[r2SCAN-L] luberoite (Pt5Se4): average volume per atom = 19.3 Å3/atom; vs observed: volume 18.35 Å³/atom (diffraction)
[r2SCAN+D4] zinc-blende BAs: enthalpy of formation = -0.13 eV/atom
[B3LYP] B1 YN: lattice constant a = 4.925 angstrom; vs observed: a = 4.877 Å (NaCl type, 296 K)
[HSE06+D3] CuCaP2O7 (P21/c): high-frequency dielectric constant ε∞ = 2.85
[BEEF-vdW] Bi2Cs3I6Cl3 (P-3m1): average volume per atom = 46.8 Å3/atom
[RPBE] PtLa (Cmcm): average volume per atom = 26.3 Å3/atom
[optB88-vdW] Ba2V2Te2O11 (P21/m): lattice constant a = 7.501 angstrom, lattice constant b = 7.699 angstrom, c-axis length = 9.599 angstrom, lattice angle β = 93.64 deg
[r2SCAN+D4] chalcopyrite CdGeP2 (I-42d): static k value = 13.0; vs observed: static permittivity 12.02 (chalcopyrite)